Simulation summary

In the lab, undoped CuAlS2 (chalcopyrite, I-42d) shows a band gap of 3.5 eV (direct). According to HSE06, a vanadium-on-Cu substitution in chalcopyrite CuAlS2 (1-in-10 replacement) has a calculated largest gap near E_F of 1.170 eV, a calculated E_gap (HOMO-LUMO) of 1.170 eV, a net spin magnetic moment per cell of 4 Bohr magnetons and a largest local spin magnetic moment μ_spin of 2.886 Bohr magnetons.
When Pd2Ga (Pnma) is measured, the volume is 14.43 Å³/atom (295 K, diffraction). According to PBEsol, Pd2Ga (P-1) has an atomic volume of 14.4 Å3/atom.
According to SCAN+rVV10, W2Mo3N5 (P-6m2) has an electronic DOS in a window of about ±0.4 eV centered on the Fermi energy of 0.558 states/eV per atom.
According to r2SCAN, VN (110) (I41md) (film 7.5 angstroms in thickness) has a surface energy σ of 3.30 J m⁻².
According to WC, Al2GeS (110) (I-42d) (film 7.9 angstroms in thickness) has a VBM depth below vacuum of 4.94 eV.
At the r2SCAN level, a neutral missing O atom (site 2 of 2) in KNa2PO3S (Cm) (32-atom simulation cell, with respect to the elemental phases) shows a formation energy E_f of 4.85 eV.
At the BEEF-vdW level, a neutral missing Pt atom in CaYPt2 (P4/mmm) (32-atom simulation cell, with respect to the elemental phases) (remark: doubtful: it includes the strain energy of another functional's geometry) shows a formation energy E_f of 2.02 eV.
According to HSE06, CaIrGaAl (11-20) (R3m) (film 8.5 angstroms in thickness) has an electronic DOS in a window of about ±0.2 eV centered on the Fermi energy of 0.559 states/eV per atom.